DD-r²SCANH with spin-orbit coupling predicts that BaPbSn2O6 (R3) has an offset of the lowest direct gap above the band gap computed with DD-r²SCANH of 0.50 eV.
HSE06, of the electrons alone, at long wavelengths gives InAl7N8 (Cm) a birefringence of 0.042 and a RI of 2.094.
r²SCANh gives LaYW2N6 (Pc) a theoretical min. direct gap of 1.95 eV and a mass density of 9.04 g/cm3.
r²SCAN predicts that DyCo2B2(105) surface (I4/mmm) (spin-paired calculation) has a work function of 3.3 eV.
Boltzmann equation in r²SCAN+rVV10 predicts that Ga2SbP (I-42d) (temperature: 300) has a lattice thermal conductivity (κxx + κyy + κzz)/3 at 300 K (r2SCAN, BTE) of 27.93 W m⁻¹ K⁻¹, a κ_lat along the lowest-conductivity axis (T = 300 K, BTE, r²SCAN) of 25.35 W m⁻¹ K⁻¹, a max/min LTC anisotropy at 300 K (DFT-r2SCAN + BTE) of 1.15, a mean ratio of phonon line width to phonon frequency at 300 K (DFT-BTE, r2SCAN) of 0.45 % and a ratio of coherence conductivity κc to total lattice thermal conductivity κL at 300 K (BTE with the r2SCAN functional) of 0.48 %.
Meep, on r²SCAN with the gap of HSE06 predicts that LiZnTiVN4 (Pc) has a wire-grid PER at 248 nm of 48.1 dB and a TM transmittance of the wire-grid polarizer at 248 nm of 42 %.
r²SCAN+rVV10 gives Si3As4O12 (C2) a formation energy per atom of -2.1 eV/atom.
r²SCAN gives CaPd3P (Aea2) a formation energy per atom of -0.9 eV/atom.
r²SCAN+U gives V2WO6 (P-31m) (remark: the magnetic order is undecided) a max. atomic moment of 1.44 μB and a magnetization of 0.00 T. When V2WO6 (P42/mnm) is measured, the ordered moment is 0.9 μB (for V, neutron powder diffraction).
r²SCAN gives Ti8C4Bi (C2/m) a compression modulus of 151 GPa.
r²SCAN+rVV10 gives NaNbO2 (P63/mmc) a magnetic moment of 0.0 μB/atom.
HSE predicts that EuTa2WS6 (P-6) has a theoretical bandgap of 1.5 eV.